First-principles data

Compound  Space group  Case  Method  Result  experiment
SnClF  Pnma  -  HSE06+D3  computed E_g (direct) 4.23 eV; density 4.36 g/cm^3; formation energy with respect to competing phases -4 meV/atom  -
CuP2Se  Pbca  -  HSE06  computed E_g (direct) 1.61 eV  -
FeSi-type RuSi  -  -  PBE0  computed E_g (direct) 1.54 eV; density 8.35 g/cm^3; formation energy with respect to competing phases -114 meV/atom  band gap 0.26 eV (electrical transport), density 8.3 g/cm³ (cubic, T^4)
ordered Ga0.5Al0.5As0.5P0.5  R3m  temperature: 600, bands: hse06, carriers: holes, doping: 19  strained cells' stresses (r²SCAN)  longitudinal elastic constant supplied to AMSET 148 GPa  -